First-principles data

* zinc-blende ZnSe: LDA volume 21.5 Å³ per atom [lab value: volume = 22.55 Å³/atom (diffraction)]
* SnGe3 (R3m), -1.5% uniaxial strain along [11-20], other dimensions held: GFN1-xTB (tight binding) energy relative to the unstrained cell 1.942 meV/atom, uniaxial stress, positive in tension -1.553 GPa
* YTaO₄ (I4̄m2, no. 119): MACE-MPA-0 (machine-learned potential) volume 15.2 Å³ per atom [lab value: YTaO4 (P2/c): volume = 12.25 Å³/atom (diffraction)]
* Al₄PAs₂Sb (R3m, no. 160): PBE formation energy -0.40 eV per atom
* Sc₄In₃N₇ (R3̄m, no. 166), R3̄m atomic arrangement with 29% mixed pairs: PBE lattice constant a 3.265 Å, lattice constant c 55.40 Å, density 6.063 g/cm³, mean distance to the nearest neighbour 2.285 Å
* MgAgP (Pnma, no. 62): PBE lowest optical phonon at the zone centre (negative if imaginary) -27.55 cm⁻¹
* Ni₅Ge₃ (C2/c, no. 15), -1% uniaxial strain parallel to [001]: PBEsol density of states within about 0.4 eV of the Fermi level 0.525 states/eV per atom, energy relative to the unstrained cell 0.685 meV/atom, uniaxial stress, positive in tension -1.750 GPa
* monoclinic HfO2 (P21/c), -3% uniaxial strain along [100]: PBE lattice constant a 5.013 Å, lattice constant b 5.278 Å, lattice constant c 5.344 Å, density 10.00 g/cm³, mean distance to the nearest neighbour 2.086 Å, shortest distance from O to its first shell of neighbours 2.053 Å [lab value: HfO2 (P21/c): a = 5.116, b = 5.172, c = 5.295 Å (on the paper's own axes); unstrained HfO2 (monoclinic, baddeleyite type, P21/c): density = 10.108 g/cm³ (298 K, X-ray density)]
* MgTiS3 (P1): AM05 formation energy -1.23 eV per atom
* MnPdNi₂ (Pmmm, no. 47): LDA net magnetic moment 0.00 μB per atom
* Li₄Au₂GaPb (R3m, no. 160): MACE-MPA-0 (machine-learned potential) bulk modulus 49 GPa
* Na₂TaNbO₆ (R3, no. 146): PBE shear modulus (Hill average) 38.33 GPa, Young's modulus (Hill average) 98.86 GPa, elastic constant C11 199.3 GPa, elastic constant C12 95.49 GPa, elastic constant C13 26.13 GPa